HSE run on CrSbS3 (Pnma) finished: maximum local spin moment = 2.976 μ_B [measured: ordered moment = 2.37 μB (for Cr, neutron powder diffraction)]